DFT results

| Crystal | Symmetry | System | Theory | Result | measured |
|---|---|---|---|---|---|
| CsNiCl3-type CsCdBr<sub>3</sub> | - | (10-10) slab, t<sub>film</sub> = 13.7 Å | PBE | calculated band gap 3.04 eV | bulk CsCdBr3 (P63/mmc): optical gap 4.1 eV (experimental value quoted from earlier work) |
| C | Fd-3m | (111) surface, 8.2 Å film, hydrogen-capped | PBE | ionization energy 3.61 eV | - |
| Sc<sub>3</sub>In<sub>5</sub>BAl<sub>3</sub>N<sub>12</sub> | No. 157 | - | PET-OMat-S (machine-learned potential) | atomic volume 13.2 Å^3/atom | - |
| Y2ScIn3AlGaN8 | Cm | - | PBE | electron effective mass m* 0.15 mₑ | - |
| Fe6AlAsN2 | I-42m | (100) surface, 10.4 Å film | PBE | magnetic moment 0.76 μB per atom | - |
| intermetallic SrMgInAg | No. 139 | - | PBEsol | mean density of states in a window of roughly ±0.4 eV centred on E<sub>F</sub> 0.485 states/eV per atom | - |
| TiSiC<sub>2</sub> | No. 160 | - | PET-MAD-S 1.6 (machine-learned potential) | atomic volume 11.7 Å^3/atom | - |
| Ca<sub>12</sub>N<sub>4</sub>AsP<sub>3</sub> | No. 6 | - | PET-MAD-S 1.6 (machine-learned potential) | G<sub>VRH</sub> 42.14 GPa; Young's modulus E in the Hill approximation 103.6 GPa; max. Γ phonon freq. (computed cell) 501.2 cm⁻¹; alloy formation enthalpy from the Pnma parent compounds Ca<sub>3</sub>NAs and Ca<sub>3</sub>NP 1.910 meV/atom; Poisson's ratio ν<sub>H</sub> in the Hill approximation 0.230; polycrystalline longitudinal sound velocity 6.551 km s⁻¹ | - |